When Ruddlesden-Popper K3Mn2F7 is calculated with r²SCAN, the r2SCAN saturation magnetization μ_0M_s is 0.00 T.
We ran r2SCAN+rVV10 on NiGa2S4 (P-3m1) and found that its largest atom-resolved magnetic moment is 1.41 μB, its μ0M is 0.00 T and its lowest energy among non-FM spin configurations, referenced to FM is -10 meV per magnetic atom.
We ran r2SCAN+rVV10 on K2TlSbTe4 (I-42m) and found that its mean atomic volume is 36.2 Å^3/atom.
When Zr3N4 (P63/m) is calculated with GGA-PBE, the theoretical energy gap is 2.13 eV. Experimentally, Zr3N4 (cubic Th3P4 type, I-43d) has a band gap of 1.6 eV (direct; spectroscopy combined with theory, soft X-ray spectroscopy).
When TlMo3Te3 (P63/m) is calculated with r²SCAN, the mean atomic volume is 26.7 Å^3/atom. In the lab, it shows a volume of 25.20 Å³/atom (diffraction).
When CsLu3As2Se2 (R-3m) is calculated with r²SCAN, the crystallographic density Dx is 7.46 g cm⁻³, the E_hull (compound itself excluded from the hull) is 12 meV per atom and the atomisation energy per atom is 4.87 eV/atom.
We ran r2SCAN+U+rVV10 on NiFeBr4 (P21) and found that its largest altermagnetic splitting between spin-up and spin-down bands is 0.18 eV, its average altermagnetic (AM) splitting of opposite-spin bands is 0.010 eV and its stabilization energy of the best altermagnetic state over the best non-altermagnetic state is 0.9 meV per magnetic atom.
We ran r²SCAN on Sr3MnS5 (P63/m) and found that its net magnetization is 0.00 Bohr magnetons per atom.
When FeF2 (P2/m) is calculated with r2SCAN+U, the net magnetization is 0.44 Bohr magnetons per atom. When FeF2 (amorphous) is measured, the saturation moment per atom is 1.3 μB (film, approximate; saturated at high field, below 21 K, magnetization).
We ran r2SCAN+rVV10 on Cs2RhS2 (Ibam) and found that its crystallographic density Dx is 4.66 g cm⁻³, its atomisation energy per atom is 3.55 eV/atom and its electronic density of states at the Fermi level N(EF) is 0.273 per eV per atom.
We ran r²SCAN on NaRuIrO6 (P312) and found that its theoretical energy gap is 0.45 eV.
We ran r²SCAN on Ni2SbTe (P-6m2) and found that its net magnetization is 0.00 Bohr magnetons per atom.